With DFT-r2SCAN, we obtain for gallium antimonide (GaSb) (+0.75% axial strain in the [111] direction) a cell volume per atom of 29.0 Å^3/atom. With DFT-PBEsol, we obtain for Lu3TiH8 (space group Pm-3m) a formation energy per atom of -0.69 eV atom⁻¹. With DFT-PBEsol, we obtain for wurtzite magnesium selenide (space group P63mc, #186) (3 GPa) a frequency of the lowest Γ-point optical mode (negative values denote imaginary frequencies) of 47.86 1/cm, a mean phonon thermal conductivity κph at a temperature of 300 K of 10.38 W/m-K, a basal-plane (⊥ c) lattice thermal conductivity at T = 300 K of 9.426 W/m-K and an average κL at 300 K (isotopically pure) of 10.89 W/m-K. With r2SCAN+rVV10, we obtain for B3N2As (space group I-4m2) a calculated direct gap Eg,dir of 1.241 eV. With DFT-r2SCAN, we obtain for BrIRb2 (space group P4/mmm, #123) a cell volume per atom of 46.5 Å^3/atom. Calculations on D022 vanadium trialuminide (space group I4/mmm, #139) with DFT-PBE yield a Fermi-surface average of vF of 2.124 10⁵ m/s. With WC, we obtain for zinc-blende mercury selenide (space group F-43m, #216) (2 GPa) a calculated E_gap of 0.00 eV. Experiment gives HgSe (F-43m) at ambient pressure a band gap of 0.0 eV (zero-gap material). With DFT-PBEsol, we obtain for RuSiW (space group F-43m, #216) a formation energy per atom of -0.17 eV atom⁻¹. With DFT-PBEsol, we obtain for rock-salt zirconium carbide a mean density of states in a window of roughly ±0.2 eV centred on EF of 0.154 states/eV per atom, a Fermi-surface average of vF of 5.583 10⁵ m/s, a G_Hill of 171.1 GPa, a VRH-averaged elastic modulus E of 413.5 GPa, a C11 of 499.3 GPa and a C12 of 105.2 GPa. Measurements on it find a shear modulus of 170 GPa (cubic, polycrystal, 293 K), a Young's modulus of 400 GPa (ceramic, typical value), a C11 of 472 GPa (single crystal, 298 K, carbon-deficient, ZrC0.89 to ZrC0.94) and a C12 of 98.7 GPa (cubic, single crystal, 298 K). With MS2, we obtain for rock-salt magnesium sulfide (space group Fm-3m, #225) (ε_biax = -1% in the (001) plane) a cell volume per atom of 17.2 Å^3/atom. In the lab, unstrained MgS (Fm-3m) shows a volume of 17.61 Å³/atom (diffraction). With DFT (LDA), we obtain for CdK4Sb2 (space group R-3m, #166) (remark: without LO-TO splitting) a top zone-centre optical mode of 227 1/cm. Calculations on B1 rubidium chloride with DFT-PBEsol yield a ρ_calc of 2.863 g/cm³, an average nearest-neighbor distance of 3.273 Å, an a-axis length of 6.546 Å and an average of the 6 shortest interatomic distances from the Rb site of 3.273 Å. In experiments on it, the density is 2.8097 g/cm³ (single crystal, 259 K) and a = 6.59 Å (293 K, X-ray back-reflection).